Computed values

hexagonal Al₃AgTa₂ in P6₃/mmc, No. 194
functional: EAM (force field)
remark: doubtful: it relaxed to a cell whose proportions differ from the given one's by over 8%
arithmetic mean of the Voigt and Reuss shear moduli: 26.55 GPa
Hill-averaged Young's modulus: 74.41 GPa
stiffness matrix element C11: 164.8 GPa
stiffness matrix element C12: 102.8 GPa
stiffness matrix element C13: 102.2 GPa
stiffness matrix element C33: 186.9 GPa

monoclinic Ni₁₁PtFe₂Mn₂ in P2/m, No. 10, Ru replacing Fe, 1 in every 4 substituted
functional: DFT-r2SCAN
substitution energy: 0.98 eV

trigonal GaHgTeI in P3m1, No. 156, sheet, 3 layers thick
functional: HSEsol
theoretical minimum direct band gap: 1.145 eV
direction-averaged hole mass m_h (harmonic mean): 3.498 m₀

orthorhombic Ag₂BaSiSe₂Te₂ in Fmm2, No. 42, (110) slab, 14.5 Å slab
functional: DFT-r2SCAN
valence band maximum below the vacuum level: 5.05 eV

rhombohedral GeSbSe₃ in R-3, No. 148
functional: r²SCAN+D3(BJ)
bulk modulus K: 29 GPa

tetragonal VO₂ (vanadium dioxide) in I4₁/amd, No. 141
functional: DFT-PBEsol
volume: 10.6 Å³ per atom
measured: VO2 (P21/c): volume = 9.84 Å³/atom (diffraction)

SnSi8C in Cm, (010) surface, 7.4 Å film
functional: DFT-r2SCAN
surface energy σ: 1.26 J m-2

rhombohedral GaCuPdBa in R3m, No. 160
functional: MACE-MPA-0 (machine-learned potential)
heat of formation: -0.45 eV per atom